DFT results

Calculations on Cu1 Rh1 Te4 (space group P2/m) (+1.6% uniaxial strain along [100]) with SevenNet-l3i5 (machine-learned potential) yield a lowest zone-centre optic mode frequency (negative when imaginary) of 34.07 cm⁻¹. With optB88-vdW, we obtain for Al1 Ga1 N4 Sc2 (space group P2/m) a calculated direct band gap of 1.141 eV. Calculations on inverse perovskite Ca3SnO (-1.5% uniaxial strain along [111]) with CHGNet 0.3.0 (machine-learned potential) yield an E(ε) − E(0) of 0.813 meV per atom and a uniaxial tensile stress (negative in compression) of -0.806 GPa. With r²SCAN+D3(BJ), we obtain for zircon-type LuVO4 (space group I41/amd) (+2% uniaxial strain along [110]) a mean clamped-ion dielectric constant of 4.137 and a direction-averaged n(0) of 2.034. Calculations on Si5GeSn4 (space group I-4m2) (at 2 GPa) with PET-OMat-S (machine-learned potential) yield a lowest zone-centre optic mode frequency (negative when imaginary) of 56.58 cm⁻¹. With DFT-PBEsol, we obtain for monoclinic VBiO4 a lowest zone-centre optic mode frequency (negative when imaginary) of 69.74 cm⁻¹. With DFT (r2SCAN), we obtain for Ba2LaFeO6 (space group Fm-3m) (remark: not the ground state) a ΔEf of -2.66 eV atom⁻¹. With DFT-PBEsol, we obtain for CaCuMnGe2 (space group I-4m2) a volume of 17.2 Å³/atom. With PET-MAD-S 1.6 (machine-learned potential), we obtain for Al2 Ca1 La2 (space group Cmmm) a volume of 31.5 Å³/atom. Calculations on Cd2 Se1 Te3 Zn2 (space group Cm) (on the lattice of Mg2Zn2SeTe3) with DFT (r2SCAN) yield a calculated energy gap of 1.13 eV. Calculations on anti-Ruddlesden–Popper Ca4Bi2O with hybrid DFT (HSE06) yield a calculated energy gap of 1.45 eV. With mBJ, we obtain for AgCdAsS4 (space group I-4) an effective mass of electrons of 0.39 m_0. Calculations on Hf2PtS2Se4 (space group P3m1) with DFT (LDA) (remark: doubtful: the gap is so narrow that the bands may be inverted) yield an orientationally averaged effective hole mass (harmonic average) of 0.737 m_0. With hybrid DFT (HSE06), we obtain for IrPtGeSi (space group Pmn21) a volume of 15.1 Å³/atom. With DFT-PBEsol, we obtain for Mg1 S1 (space group P42/mnm) a volume of 23.5 Å³/atom. In the lab, Mg1 S1 (Fm-3m) shows a volume of 17.61 Å³/atom (diffraction). With TASK, we obtain for rhombohedral graphite (C) (+1% uniaxial strain along [11-20]) (remark: doubtful: the gap is so narrow that the bands may be crossed or inverted) a calculated direct band gap of 0.019 eV. In experiments on unstrained C (diamond, Fd-3m), the smallest direct gap is 7.4 eV (298 K). Calculations on orpiment (As2S3) (space group P21/c) with r²SCAN+D3(BJ)-ATM yield a volume of 23.9 Å³/atom. Measurements on As2S3 (P21/c) find a volume of 23.38 Å³/atom (diffraction). Calculations on rhombohedral Bi with HSE12s (remark: without LO-TO splitting) yield a highest phonon wavenumber at q = 0 (without LO–TO splitting) of 117 cm⁻¹. When it is measured, the highest zone-centre phonon is 90 cm⁻¹ (rhombohedral, single crystal, 300 K, Raman scattering). Calculations on Pb2SSe (space group C2/m) (-1% biaxial strain in the (001) plane) with DFT (r2SCAN) (remark: without LO-TO splitting) yield a highest phonon wavenumber at q = 0 (without LO–TO splitting) of 208 cm⁻¹. Calculations on Al3 Co2 Ga3 Ti4 (space group I4/mmm) with DFT (r2SCAN) yield a volume of 14.3 Å³/atom. Calculations on Ge2 Mo1 Ti3 (space group P-3m1) with vdW-DF-cx yield a D(E) averaged from about 0.2 eV below to about 0.2 eV above EF of 0.744 states/eV per atom. Calculations on S3 Se1 Sr4 (space group Cmmm) with hybrid DFT (HSE06) yield a highest Γ-point phonon frequency of the simulation cell of 236.5 cm⁻¹. With HSE12, we obtain for Ga3 N4 Y1 (space group I-42m) (on the lattice of InGa3N4) a calculated direct band gap of 3.909 eV. Calculations on rock-salt ScSe (space group Fm-3m) (+2% biaxial strain in the (001) plane) with hybrid DFT (HSE06) yield a calculated energy gap of 0.00 eV.